Computed values

Crystal & Space group & Theory & ΔE_f [eV per atom] & observed \\
\hline
Al7Si28BC28N8 & P3m1 & HSE06 & -0.51 & - \\
V5O9 & P-1, no. 2 & r2SCANh & -2.67 & formation enthalpy -3393 kJ/mol (powder, 298.15 K, combustion calorimetry) \\
TlAgCd2Se2S2 & Fmm2, no. 42 & r²SCAN & -0.50 & - \\
Zn16PbSn15As8P24 & P1, no. 1 & r2SCANh & -0.27 & - \\
Sr7Mn6O18(O2) & Amm2 & r²SCAN & -2.54 & - \\
TlAgZn7Be7S16 & P1, no. 1 & r2SCANh & -0.98 & - \\
PtAg2 & P-3m1, no. 164 & r²SCAN & -0.06 & - \\
SrCa2N2 & Pbcn, no. 60 & r2SCAN+U & -0.80 & - \\
FeIr & Pm-3m, no. 221 & r²SCAN & -0.20 & - \\
La2Ir & P-3m1, no. 164 & r²SCAN & -0.67 & - \\
Ta3InC2S2 & P63/mmc, no. 194 & r²SCAN & -0.81 & - \\
ScCuBe3Zn & P-6m2, no. 187 & r²SCAN & -0.21 & - \\